Computed values

formula & space group & functional & result & lab value \\
\hline
orthorhombic ScCl$_2$F & Immm & r2SCAN, of the electrons alone, at long wavelengths & refractive index n 1.710; optical birefringence 0.254 & - \\
cubic TiOs$_2$Ge & Fm$\bar{3}$m & DFT-r2SCAN & volume per atom 14.1 Å³/atom & - \\
ZrNiBe & P63/mmc & DFT-r2SCAN & magnetic moment 0.00 μB/atom & - \\
tetragonal ZrMg & P4/mmm & DFT-r2SCAN & calculated band gap 0.00 eV & - \\
3R-MoTe$_2$ & - & DFT-r2SCAN & DOS effective mass of electrons m$_{de}$ 1.87 m_e; effective electron mass m$_n$* in the direction of lowest mass 0.50 m_e; effective electron mass m$_n$* in the direction of largest mass 0.62 m_e; energy of the next band above the CBM at the same k-point, relative to the CBM 0.83 eV; hole density-of-states effective mass (r2SCAN) 1.49 m_e; m$_h$* along the lightest direction 1.23 m_e & - \\
Ba2SnSi2O8 & P4bm & GW (G0W0 from r2SCAN) & calculated band gap 5.62 eV & - \\
RbAuS2 & P4/mbm & r2SCAN+rVV10 & frequency of the lowest Γ-point optical mode 32 cm^-1; highest optical phonon frequency for q → 0 including the nonanalytic term 360 cm^-1 & - \\
orthorhombic Tl$_3$Ca$_7$N$_2$ & Cmmm & DFT-r2SCAN & volume per atom 24.5 Å³/atom & volume 24.67 Å³/atom (diffraction) \\
YPd2Ga & Fm-3m & DFT-r2SCAN & density 8.66 g/cm^3; formation energy with respect to competing phases 114 meV/atom; cohesive energy of the solid 4.60 eV/atom; DOS(E$_F$) 0.48 per eV per atom & - \\
orthorhombic ZrCuCsSe$_3$ & Cmcm & DFT-r2SCAN & density 5.37 g/cm^3; cohesive energy of the solid 4.32 eV/atom & - \\
orthorhombic PdLiKAs$_2$ & Cmcm & evGW0 from r2SCAN & minimum direct band gap (evGW0) 1.14 eV & - \\
tetragonal GaZr$_2$ & I4/mcm & DFT-r2SCAN & density 6.86 g/cm^3; formation energy with respect to competing phases -13 meV/atom; cohesive energy of the solid 5.27 eV/atom; DOS(E$_F$) 0.85 per eV per atom & - \\